First-principles data

r²SCAN gives gamma-CuTi-type AgZr a lowest ω<sub>opt</sub>(Γ) (< 0 if imaginary) of 124.8 1/cm.
PET-OMat-S+D3(BJ) (machine-learned potential) predicts that CuYSe<sub>2</sub> in P2<sub>1</sub>/c has a compression modulus of 72 GPa.
GGA-PBE gives rutile GeO<sub>2</sub> an orientationally averaged effective hole mass (harmonic average) of 1.342 mₑ.
RPBE predicts that a sheet of Hf2S3Se (+3% uniaxial strain in its plane, at right angles to a shortest lattice vector, other dimensions held) has a valence band maximum below the vacuum level of 6.07 eV.
LAK predicts that HfGeSi2O8 in P2221 (remark: doubtful: it includes the strain energy of another functional's geometry) has a ΔE relative to the C222 configuration of -35.46 meV per atom.
vdW-DF predicts that PtSn<sub>3</sub>S<sub>8</sub> in R-3m ((0001) biaxial strain, ε = -0.8%) (remark: without LO-TO splitting) has a highest optical phonon frequency at Γ of 311 1/cm.
GGA-PBE gives CdK<sub>4</sub>As<sub>2</sub> in R-3m a cell volume per atom of 39.5 Å³/atom. Experimentally, CdK4As2 (R-3m) has a volume of 38.42 Å³/atom (diffraction).
MS2 predicts that Mo2Ir2NiSi4 in P3m1 has a D(E) averaged from about 0.2 eV below to about 0.2 eV above E<sub>F</sub> of 0.440 states/eV per atom.
PET-OMAD-S (machine-learned potential) gives Al<sub>5</sub>In<sub>2</sub> in R-3m (+1.2% strain applied along the [11-20] axis) a cell volume per atom of 19.1 Å³/atom.
PET-OMAD-S (machine-learned potential) gives Pt<sub>2</sub>Sb<sub>3</sub> in P6<sub>3</sub>/mmc a cell volume per atom of 22.3 Å³/atom.
SevenNet-0+D3(BJ) (machine-learned potential) predicts that CuPt-ordered Al<sub>0.5</sub>Ga<sub>0.5</sub>As has a compression modulus of 70 GPa.
GGA-PBE predicts that ordered InAs<sub>0.75</sub>P<sub>0.25</sub> in P-43m (ε = +2.25% along [001], all other strain components zero) has a strain-induced change in total energy of 2.769 meV per atom and an axial stress under uniaxial loading (tensile positive) of 1.637 GPa.